{"formula": "Ti₃W₃Al₂", "sg": "R32", "case": "(101̄0) surface plane, 10.2 Å film", "xc": "HSEsol", "density of electronic states g(E) within roughly 0.2 eV on either side of the Fermi level [states/eV per atom]": 0.657}
{"formula": "In₃SnBi", "sg": "C2/m", "xc": "hybrid DFT (HSE06)", "remark": "doubtful", "density of electronic states g(E) within roughly 0.2 eV on either side of the Fermi level [states/eV per atom]": 0.408}
{"formula": "Ba5Ca", "sg": "Amm2", "xc": "DFT (r2SCAN)", "density of electronic states g(E) within roughly 0.2 eV on either side of the Fermi level [states/eV per atom]": 1.458}
{"formula": "TiNi₂Cu", "sg": "P4/mmm", "case": "(1 1 0) surface plane, 8.6 Å film", "xc": "vdW-DF3-opt1", "density of electronic states g(E) within roughly 0.2 eV on either side of the Fermi level [states/eV per atom]": 0.515}
{"formula": "YPd₂Si₂", "case": "slab cut parallel to the (100) plane, about 8 Å thick", "xc": "DFT (r2SCAN)", "remark": "doubtful", "density of electronic states g(E) within roughly 0.2 eV on either side of the Fermi level [states/eV per atom]": 0.530}
{"formula": "TiCu₃Al₂", "sg": "P6₃/mmc", "case": "(101̄0) surface plane, 10.6 Å film", "xc": "DFT (r2SCAN)", "density of electronic states g(E) within roughly 0.2 eV on either side of the Fermi level [states/eV per atom]": 0.571}
{"formula": "TiPdIn", "sg": "P6₃/mmc", "case": "(101̄0) surface plane, 16.0 Å film", "xc": "DFT (PBEsol)", "density of electronic states g(E) within roughly 0.2 eV on either side of the Fermi level [states/eV per atom]": 0.935}
{"formula": "WSnS₄", "sg": "Cm", "case": "2D sheet, 1 layer", "xc": "DFT (r2SCAN)", "density of electronic states g(E) within roughly 0.2 eV on either side of the Fermi level [states/eV per atom]": 0.269}
{"formula": "rock-salt TaC", "case": "(0 0 1) surface plane, 8.9 Å film", "xc": "r2SCAN+rVV10", "density of electronic states g(E) within roughly 0.2 eV on either side of the Fermi level [states/eV per atom]": 0.276}
{"formula": "La4RuIr", "sg": "Cmmm", "case": "(100) surface, 9.4 Å film", "xc": "hybrid DFT (HSE06)", "density of electronic states g(E) within roughly 0.2 eV on either side of the Fermi level [states/eV per atom]": 0.517}
{"formula": "Fe₃CoNi", "case": "slab cut parallel to the (112̄0) plane, about 7 Å thick, with Ru for the outermost Fe", "xc": "hybrid DFT (HSE06)", "density of electronic states g(E) within roughly 0.2 eV on either side of the Fermi level [states/eV per atom]": 0.358, "degree of spin polarisation around E_F [%]": -22.39, "max. atomic spin moment m_s [μB]": 3.223}
{"formula": "TaRh₃", "case": "slab cut parallel to the (0001) plane, about 11 Å thick, with Ni for the outermost Rh", "xc": "DFT (r2SCAN)", "density of electronic states g(E) within roughly 0.2 eV on either side of the Fermi level [states/eV per atom]": 0.835}
{"formula": "Mn3Co", "sg": "P63/mmc", "case": "(0001) surface, 5.8 Å film", "xc": "DFT (LDA)", "remark": "doubtful", "density of electronic states g(E) within roughly 0.2 eV on either side of the Fermi level [states/eV per atom]": 1.641, "degree of spin polarisation around E_F [%]": -6.96, "max. atomic spin moment m_s [μB]": 2.302}
{"formula": "ErPd2In", "sg": "Fm-3m", "xc": "DFT (r2SCAN)", "density of electronic states g(E) within roughly 0.2 eV on either side of the Fermi level [states/eV per atom]": 1.105, "Fermi velocity averaged over the Fermi surface [10⁵ m/s]": 3.195, "degree of spin polarisation around E_F [%]": -58.54, "max. atomic spin moment m_s [μB]": 2.938}
{"formula": "Ti₂TaMo₂", "sg": "R3̄m", "case": "(0001) surface plane, 9.2 Å film", "xc": "hybrid DFT (HSE06)", "density of electronic states g(E) within roughly 0.2 eV on either side of the Fermi level [states/eV per atom]": 0.944}
{"formula": "VSn₂Se₆", "sg": "R3̄", "case": "2D sheet, 1 layer", "xc": "HSE12s", "remark": "not the ground state; doubtful", "density of electronic states g(E) within roughly 0.2 eV on either side of the Fermi level [states/eV per atom]": 0.243}
{"formula": "Rh₃In", "sg": "Pmmn", "case": "(1 0 0) surface plane, 4.5 Å film", "xc": "r2SCAN+SOC", "density of electronic states g(E) within roughly 0.2 eV on either side of the Fermi level [states/eV per atom]": 0.939}
{"formula": "PtNi₂Cu₃", "sg": "R3̄m", "case": "(0001) surface plane, 6.3 Å film", "xc": "r2SCAN+rVV10", "density of electronic states g(E) within roughly 0.2 eV on either side of the Fermi level [states/eV per atom]": 0.575, "max. atomic spin moment m_s [μB]": 0.846}
{"formula": "TiAu₂Al", "sg": "P4/mmm", "xc": "MS0", "density of electronic states g(E) within roughly 0.2 eV on either side of the Fermi level [states/eV per atom]": 0.456, "Fermi velocity averaged over the Fermi surface [10⁵ m/s]": 6.243, "degree of spin polarisation around E_F [%]": 16.76, "max. atomic spin moment m_s [μB]": 0.805}
{"formula": "Heusler MnPd₂Sn", "xc": "r2SCAN+rVV10", "density of electronic states g(E) within roughly 0.2 eV on either side of the Fermi level [states/eV per atom]": 0.373, "Fermi velocity averaged over the Fermi surface [10⁵ m/s]": 8.411, "degree of spin polarisation around E_F [%]": -9.72, "max. atomic spin moment m_s [μB]": 4.269, "lab value": "ordered moment 4.23 μB (for Mn, magnetic and neutron diffraction study)"}
{"formula": "lacunar spinel Ti₄GaS₈", "case": "(0 0 1) surface plane, 4.9 Å film", "xc": "DFT (r2SCAN)", "density of electronic states g(E) within roughly 0.2 eV on either side of the Fermi level [states/eV per atom]": 0.723}
{"formula": "ScCoGe", "sg": "P6̄2m", "case": "(101̄0) surface plane, 16.5 Å film", "xc": "HSE12s", "density of electronic states g(E) within roughly 0.2 eV on either side of the Fermi level [states/eV per atom]": 0.342}
{"formula": "Sc3RhCo2", "sg": "P4/mmm", "xc": "hybrid DFT (HSE06)", "remark": "doubtful", "density of electronic states g(E) within roughly 0.2 eV on either side of the Fermi level [states/eV per atom]": 0.276}
{"formula": "HfZrCuSi₄", "case": "slab cut parallel to the (001) plane, about 7 Å thick (on the ordered crystal's own axes), with Au for the outermost Cu", "xc": "DFT (r2SCAN)", "remark": "doubtful", "density of electronic states g(E) within roughly 0.2 eV on either side of the Fermi level [states/eV per atom]": 0.527}
{"formula": "FePd2Cu", "case": "(100) film, about 8 Å thick ({110} on the underlying tetragonal axes)", "xc": "HISS", "remark": "doubtful: the cells may be in different spin or electronic states, so their differences needn't come from the stated change", "density of electronic states g(E) within roughly 0.2 eV on either side of the Fermi level [states/eV per atom]": 0.191, "degree of spin polarisation around E_F [%]": 8.07, "max. atomic spin moment m_s [μB]": 3.626}
{"formula": "Mo₅Ag", "sg": "C2/m", "case": "(1 1 0) surface plane, 7.7 Å film", "xc": "HISS", "density of electronic states g(E) within roughly 0.2 eV on either side of the Fermi level [states/eV per atom]": 0.606}
{"formula": "V₇Co₆", "sg": "R3̄m", "case": "(101̄1) surface plane, 8.0 Å film", "xc": "vdW-DF2", "density of electronic states g(E) within roughly 0.2 eV on either side of the Fermi level [states/eV per atom]": 1.532}
{"formula": "RuCoGa₂", "sg": "Fm3̄m", "case": "(1 1 0) surface plane, 4.1 Å film", "xc": "PBEsol+SOC", "density of electronic states g(E) within roughly 0.2 eV on either side of the Fermi level [states/eV per atom]": 1.374, "max. atomic spin moment m_s [μB]": 1.402, "largest orbital moment magnitude on any atom [μB]": 0.170}
{"formula": "InBi₃Te₄", "sg": "I4/mmm", "case": "(1 0 0) surface plane, 12.8 Å film", "xc": "r2SCAN+D4", "remark": "doubtful", "density of electronic states g(E) within roughly 0.2 eV on either side of the Fermi level [states/eV per atom]": 0.473}
{"formula": "ScTa₂Ru", "sg": "Immm", "xc": "DFT (PBEsol)", "density of electronic states g(E) within roughly 0.2 eV on either side of the Fermi level [states/eV per atom]": 0.743, "Fermi velocity averaged over the Fermi surface [10⁵ m/s]": 4.012}
{"formula": "YRhZn", "sg": "P6̄2m", "xc": "DFT (PBEsol)", "density of electronic states g(E) within roughly 0.2 eV on either side of the Fermi level [states/eV per atom]": 0.526, "Voigt–Reuss–Hill shear modulus [GPa]": 35.98, "isotropic Young's modulus in the Voigt–Reuss–Hill (VRH) scheme [GPa]": 97.51, "C11 [GPa]": 153.7, "C12 [GPa]": 78.82, "C13 [GPa]": 102.1}
{"formula": "MgLaZn₂In", "sg": "I4̄m2", "case": "(1 0 0) surface plane, 4.4 Å film", "xc": "HSE12+SOC", "density of electronic states g(E) within roughly 0.2 eV on either side of the Fermi level [states/eV per atom]": 0.644}